DFT results

Task: estimate the LDA result for tetragonal Ir<sub>2</sub>PtNi (I-4m2, #119).
Answer: volume 13.3 Å³ per atom

Q: What does rVV10 give for tetragonal Co<sub>5</sub>SbTe<sub>2</sub> (I4/mmm, #139)?
A: The volume is 17.5 Å³ per atom.

Q: What does MACE-MPA-0 (machine-learned potential) give for orthorhombic Ti<sub>6</sub>N (Cmmm, #65)?
A: The volume is 15.1 Å³ per atom.

Task: estimate the OFR2 result for HP3-SiS<sub>2</sub>.
Answer: volume 21.6 Å³ per atom
In the lab, it shows a volume of 21.34 Å³/atom (diffraction).

Q: What does SCAN+rVV10 give for tetragonal ScTaO<sub>4</sub> (I-4m2, #119)?
A: The volume is 13.1 Å³ per atom.

Q: What does EAM (force field) give for orthorhombic TiMo<sub>2</sub>Al (Ama2, #40)?
A: The volume is 16.9 Å³ per atom.

Task: estimate the HSE06 result for trigonal Ti<sub>5</sub>Mo (P-3m1, #164).
Answer: volume 16.5 Å³ per atom

Task: estimate the LAK result for orthorhombic Sc<sub>2</sub>Se<sub>3</sub> (Immm, #71).
Answer: volume 25.4 Å³ per atom